GGA-PBEsol predicts that InAl5P4As2 in Cm has a cell parameter a of 14.69 Å, a b lattice parameter of 3.957 Å, a lattice parameter c of 9.435 Å, a mass density of 3.292 g/cm³, an average distance from each atom to its closest neighbor of 2.399 Å and an interaxial angle β in the conventional cell of 105.6 °. GGA-PBE gives IrNbGe in Pnma (-0.75% biaxial strain in the (001) plane) a cell parameter a of 6.453 Å, a b lattice parameter of 3.893 Å, a lattice parameter c of 7.507 Å, a mass density of 12.60 g/cm³, an average distance from each atom to its closest neighbor of 2.551 Å and a minimum first-shell distance around Ge of 2.470 Å. As measured, IrNbGe (Pnma) has a = 6.455, b = 3.892, c = 7.411 Å (diffraction, on the paper's own axes). GGA-PBEsol gives Al2GaScO6 in R3 (+1% uniaxial strain along [0001]) a cell parameter a of 4.969 Å, a lattice parameter c of 13.38 Å, a mass density of 4.609 g/cm³, an average distance from each atom to its closest neighbor of 1.902 Å, a minimum first-shell distance around Ga of 1.950 Å and a first-shell Ga bond distance (max.) of 2.078 Å. GGA-PBE gives ZnMgO2 in P-4m2 a cell parameter a of 3.284 Å, a lattice parameter c of 4.550 Å, a mass density of 4.117 g/cm³, an average distance from each atom to its closest neighbor of 1.991 Å, a minimum first-shell distance around Mg of 1.985 Å and a first-shell Mg bond distance (max.) of 1.985 Å.